Simulation summary

Crystal & Symmetry & Case & measured & Theory & Remark & Result \\
\hline
ordered Sr$_{0.75}$Ca$_{0.25}$O & Pm-3m, no. 221 & -1% [001] uniaxial strain & - & DFT-HSE06 & - & calculated band gap 4.78 eV \\
L10 AuCu & P4/mmm, no. 123 & -1.6% [001] uniaxial strain & unstrained AuCu (P4/mmm): volume = 14.39 Å³/atom (diffraction) & revTPSS & - & volume 14.1 Å³ per atom \\
ordered HgGa$_{0.5}$Al$_{0.5}$ & C2/m, no. 12 & - & - & DFT-r2SCAN & doubtful & mean Fermi velocity 11.82 10⁵ m/s \\
Sc$_{3}$NiCu$_{2}$ & Cmmm, no. 65 & +3% (001) biaxial strain, out-of-plane dimension fixed & - & DFT-r2SCAN & - & calculated band gap 0.00 eV \\